r2SCAN meta-GGA gives Sr5Ca3Si4 (Pm) a calculated minimum direct band gap of 0.67 eV.
HSE06 hybrid DFT predicts that Sr2ErBiO6 (P21/c) (remark: 4f levels left out) has a calculated minimum direct band gap of 4.02 eV.
HSE06 hybrid DFT predicts that hexagonal gallium monotelluride has a calculated minimum direct band gap of 1.48 eV. Measurements on GaTe (P63/mmc) find a smallest direct gap of 1.45 eV (film, optical transmission).
HSE06 hybrid DFT gives stannite copper zinc tin selenide a calculated minimum direct band gap of 0.61 eV and a calculated electronic band gap Eg with SOC included of 0.53 eV. In experiments on Cu2ZnSnSe4 (I-4), the band gap is 1.0 eV (direct) and the band gap is 1.0 eV.
HSE06 hybrid DFT predicts that Zn2VN3 (Cmc21) has a calculated minimum direct band gap of 2.53 eV. As measured, Zn2VN3 (alloy, P63mc) has a band gap of 2.15 eV (film, optical transmittance edge).
HSE06+D3 gives rhombohedral Sb2TeSe2 (R3m) a calculated minimum direct band gap of 0.47 eV, a calculated electronic band gap Eg with SOC included of 0.00 eV, a density of 6.53 g/cm^3 and a ΔE vs. competing phases of 7 meV/atom.
HSE06 hybrid DFT predicts that rhombohedral BiInSe3 (R3m) has a calculated minimum direct band gap of 1.09 eV and a calculated electronic band gap Eg with SOC included of 0.50 eV. As measured, BiInSe3 (alloy, R-3m) has a band gap of 0.85 eV (film, optical).
HSE06 hybrid DFT predicts that monoclinic SnGe2O6 (C2/c) has a calculated minimum direct band gap of 4.33 eV.
HSE06 hybrid DFT gives orthorhombic Y2ZrO5 (Pnma) a calculated minimum direct band gap of 4.70 eV.
HSE06 hybrid DFT predicts that triclinic potassium metaarsenate (P-1) has a calculated minimum direct band gap of 5.36 eV and a calculated electronic band gap Eg with SOC included of 5.36 eV.
HSE06 hybrid DFT predicts that Rb3BP2 (C2/c) has a calculated minimum direct band gap of 2.58 eV and a calculated electronic band gap Eg with SOC included of 2.43 eV.
HSE06 hybrid DFT gives monoclinic Ba5Bi2O2 (C2/m) a calculated minimum direct band gap of 1.51 eV and a calculated electronic band gap Eg with SOC included of 1.11 eV.
HSEsol predicts that CaSiTeO6 (P312) has a calculated minimum direct band gap of 6.02 eV, a density of 4.66 g/cm^3 and a ΔE vs. competing phases of -13 meV/atom.
r2SCANh predicts that alpha-bismuth iron oxide has a calculated minimum direct band gap of 3.27 eV, a calculated electronic band gap Eg with SOC included of 3.11 eV, a density of 8.37 g/cm^3 and a ΔE vs. competing phases of 10 meV/atom. Experiment gives it a density of 8.331 g/cm³ (perovskite, from unit-cell volume).
HSE06 hybrid DFT gives tetragonal CuHg2AlSe4 (I-4) a calculated minimum direct band gap of 0.84 eV and a calculated electronic band gap Eg with SOC included of 0.75 eV.
HSE06 hybrid DFT predicts that triclinic Mg8Hg3RhS12 (P1) has a calculated minimum direct band gap of 2.37 eV.
HSE06 hybrid DFT gives rhombohedral CsNdS2 (R-3m) (remark: 4f levels left out) a calculated minimum direct band gap of 3.42 eV.
HSE06 hybrid DFT gives trigonal ScGeO3 (P-31m) a calculated minimum direct band gap of 5.16 eV.
HSE06 hybrid DFT gives tetragonal MgGaAlSe4 (I-4) a calculated minimum direct band gap of 3.19 eV, a density of 4.04 g/cm^3 and a ΔE vs. competing phases of 0 meV/atom.
HSE06 hybrid DFT gives trigonal In2MoO6 (P321) a calculated minimum direct band gap of 3.39 eV and a calculated electronic band gap Eg with SOC included of 3.39 eV.
HSE06 hybrid DFT predicts that orthorhombic MgSn2O3 (Pnma) has a calculated minimum direct band gap of 2.11 eV, a calculated electronic band gap Eg with SOC included of 1.67 eV, a density of 5.42 g/cm^3 and a ΔE vs. competing phases of 109 meV/atom.
HSE06 hybrid DFT gives MgHgZn2Se4 (I-42m) a calculated minimum direct band gap of 1.92 eV, a calculated electronic band gap Eg with SOC included of 1.78 eV, a density of 5.50 g/cm^3 and a ΔE vs. competing phases of 16 meV/atom.
HSE06 hybrid DFT gives tetragonal NaGaTe2 (I4/mcm) a calculated minimum direct band gap of 1.10 eV, a calculated electronic band gap Eg with SOC included of 0.83 eV, a density of 4.98 g/cm^3 and a ΔE vs. competing phases of 9 meV/atom.
HSE06 hybrid DFT predicts that In4SnS4 (Pa-3) has a calculated minimum direct band gap of 2.08 eV, a calculated electronic band gap Eg with SOC included of 2.01 eV, a density of 4.71 g/cm^3 and a ΔE vs. competing phases of -26 meV/atom. Experiment gives In4SnS4 (cubic) a density of 4.981 g/cm³ (calculated from X-ray cell).